DFT results

rev-vdW-DF2 gives h-boron nitride in P63/mmc, hexagonal (under uniaxial strain of -0.8% in the [1-100] direction) (remark: without LO-TO splitting) a highest Γ-point phonon frequency of 1369 cm-1. Experiment gives unstrained BN (hexagonal, AA' stacking, P63/mmc) a highest zone-centre phonon of 1366 cm⁻¹ (Raman spectroscopy).

r²SCAN predicts that ordered Si0.625Ge0.375 in P-43m, cubic (under an applied pressure of 2 GPa) (remark: without LO-TO splitting) has a highest Γ-point phonon frequency of 486 cm-1.

PBE gives TaMnNiAl in F-43m (remark: without LO-TO splitting) a highest Γ-point phonon frequency of 307 cm-1.

CHGNet 0.3.0 (machine-learned potential) gives CuAu-ordered In0.5Ga0.5Sb (remark: without LO-TO splitting) a highest Γ-point phonon frequency of 136 cm-1.

PET-OMAD-S (machine-learned potential) gives AsNbPTa in Cm, monoclinic (remark: without LO-TO splitting) a highest Γ-point phonon frequency of 395 cm-1.

EAM (force field) predicts that D022 tantalum trialuminide (under uniaxial strain of -2% in the [001] direction) (remark: without LO-TO splitting) has a highest Γ-point phonon frequency of 275 cm-1.

PBE gives K5RbS6 in Amm2, orthorhombic (-4.5% (100) biaxial strain) (remark: without LO-TO splitting) a highest Γ-point phonon frequency of 477 cm-1.

PBEsol predicts that O6Pb2SnTi in R3m, rhombohedral (remark: without LO-TO splitting) has a highest Γ-point phonon frequency of 774 cm-1.

LDA gives LiCaBi in F-43m (remark: without LO-TO splitting) a highest Γ-point phonon frequency of 244 cm-1.

PBEsol predicts that InTi in P4/mmm, tetragonal (fixed TiAl cell) (remark: without LO-TO splitting) has a highest Γ-point phonon frequency of 316 cm-1.

PBE gives CHgNi3 in Pm-3m, cubic (remark: without LO-TO splitting) a highest Γ-point phonon frequency of 476 cm-1.

r²SCAN gives cubic Laves phase Au2Pb (+0.8% (001) biaxial strain) (remark: doubtful: the k-mesh, or the interpolation on it, may be too coarse; without LO-TO splitting) a highest Γ-point phonon frequency of 171 cm-1.

r²SCAN predicts that cesium silver indium chloride double perovskite in Fm-3m, cubic (remark: without LO-TO splitting) has a highest Γ-point phonon frequency of 283 cm-1. Experimentally, Cs2AgInCl6 (Fm-3m) has a highest zone-centre phonon of 298 cm⁻¹ (powder, Raman spectroscopy).

PBEsol gives K5CuSb2 in R-3m (+1.2% biaxial strain in the (0001) plane) (remark: without LO-TO splitting) a highest Γ-point phonon frequency of 245 cm-1.

PBE predicts that aluminum arsenide (remark: without LO-TO splitting) has a highest Γ-point phonon frequency of 346 cm-1. In the lab, it shows a highest zone-centre phonon of 363 cm⁻¹ (zinc blende, Raman).

GFN1-xTB (tight binding) gives NbMoS2Se2 in Cm (remark: without LO-TO splitting) a highest Γ-point phonon frequency of 351 cm-1.

PBE gives GeRu in Pm-3m, cubic (remark: without LO-TO splitting) a highest Γ-point phonon frequency of 155 cm-1.

PET-OMat-S (machine-learned potential) predicts that NiSi in Pmmn (-0.75% biaxial strain in the (001) plane) (remark: without LO-TO splitting) has a highest Γ-point phonon frequency of 414 cm-1. In the lab, NiSi (Pnma) shows a highest zone-centre phonon of 398 cm⁻¹ (film, Raman scattering at room temperature).

PBE gives ordered Ti0.5Hf0.5O2 in Cmmm, orthorhombic (fixed GeHfO4 cell) (remark: without LO-TO splitting) a highest Γ-point phonon frequency of 822 cm-1.

GFN1-xTB (tight binding) predicts that 2H-niobium disulfide (remark: without LO-TO splitting) has a highest Γ-point phonon frequency of 340 cm-1. Experimentally, NbS2 (3-layer polytype, R3m) has a highest zone-centre phonon of 450 cm⁻¹ (Raman spectroscopy).

PBEsol predicts that a sheet of SnPtSe2S2 (+3% biaxial strain in its plane) (remark: without LO-TO splitting) has a highest Γ-point phonon frequency of 317 cm-1.

PET-OMat-S (machine-learned potential) predicts that HfSi2C3 in P3m1 (remark: without LO-TO splitting) has a highest Γ-point phonon frequency of 840 cm-1.

MACE-MPA-0 (machine-learned potential) predicts that AgCl6Cs2Sc in Fm-3m, cubic (remark: without LO-TO splitting) has a highest Γ-point phonon frequency of 281 cm-1.

PBEsol gives willemite-II silicon nitride (under an applied pressure of 6 GPa) (remark: without LO-TO splitting) a highest Γ-point phonon frequency of 948 cm-1. As measured, Si3N4 (P63/m) at ambient pressure has a highest zone-centre phonon of 1047 cm⁻¹ (Raman).

LDA predicts that AsIK4 in I4/mmm, tetragonal (remark: without LO-TO splitting) has a highest Γ-point phonon frequency of 160 cm-1.

LDA predicts that zinc oxide (uniaxial [0001] strain of +2.4%, laterally clamped) (remark: without LO-TO splitting) has a highest Γ-point phonon frequency of 560 cm-1. As measured, ZnO (P63mc) has a highest zone-centre phonon of 552 cm⁻¹ (the silent B1 mode, at 10 K, by inelastic neutron scattering, on a single crystal).

PET-OMat-S+D3(BJ) (machine-learned potential) predicts that cadmium chloride in R-3m, rhombohedral (-0.75% (0001) biaxial strain) (remark: without LO-TO splitting) has a highest Γ-point phonon frequency of 224 cm-1.

r²SCAN gives ordered AlAs0.25Sb0.75 in P-43m, cubic (remark: without LO-TO splitting) a highest Γ-point phonon frequency of 357 cm-1.

PBEsol predicts that RhTi in Pm-3m, cubic (fixed FeRh cell) (remark: without LO-TO splitting) has a highest Γ-point phonon frequency of 250 cm-1.

PBE gives TiW in Cmmm, orthorhombic (under uniaxial strain of +3.6% in the [001] direction) (remark: without LO-TO splitting) a highest Γ-point phonon frequency of 220 cm-1.

r2SCAN+rVV10 predicts that ScPbPBr2 in P-6m2 (at 4.5 GPa) (remark: without LO-TO splitting) has a highest Γ-point phonon frequency of 449 cm-1.

PET-OMAD-S (machine-learned potential) gives CGe3Ta4 in P-43m, cubic (remark: without LO-TO splitting) a highest Γ-point phonon frequency of 648 cm-1.